Simulation summary

When a neutral Ta vacancy in a sheet of TaOI2 (32-atom cell) is calculated with r2SCAN (remark: doubtful), the net spin moment of the cell is 1 μB. When substitutional Ga on the Si site (3-fold site) in monoclinic Hf3Cu4Si4 [C2/m, no. 12] (1 in every 12 substituted) is calculated with PBEsol, the density of states within about 0.4 eV of the Fermi level is 0.380 states/eV per atom. Experimentally, SnSe (alpha phase, Pnma) has a band gap of 1.4 eV (few layers, film, 6 layers, 4.2 K, scanning tunneling spectroscopy). We ran HSE06 on a two-dimensional crystal of monoclinic SnSe [P2_1/m, no. 11] (4 layers thick) (remark: doubtful: the cells may differ in a second way, such as a distortion that only some of them made, so their differences needn't come from the stated change) and found that its calculated band gap is 0.96 eV. We ran mBEEF on a (100)-oriented surface of orthorhombic Cd2HgTe3 [Pmn2_1, no. 31] (d_slab = 9.2 Å) (remark: doubtful: it includes the strain energy of another functional's geometry) and found that its surface energy is 0.18 J/m2. When a slab cut parallel to the (10-10) plane of Sr2RhGa6 (thickness ≈ 10 Å, indices referred to the ordered cell) is calculated with vdW-DF-cx, the density of states within about 0.2 eV of the Fermi level is 0.461 states/eV per atom. When the (110) surface of MgZr5Zn4 [P4/mmm] (9.4 Å film) is calculated with HSE06, the density of states within about 0.2 eV of the Fermi level is 0.617 states/eV per atom. When HfPt5Pb2 [I4/mmm] is calculated with PBEsol (remark: doubtful: the cell and its end members may not have kept one structure), the energy of mixing from Hf3Pb and Pt3Pb in the Pm-3m structure is -180.1 meV/atom. We ran PBEsol on Sr5MgSn2O [Cm] and found that its mean distance from Sr to its nearest neighbour is 2.579 Å and its mean distance from Mg to its nearest neighbour is 2.085 Å.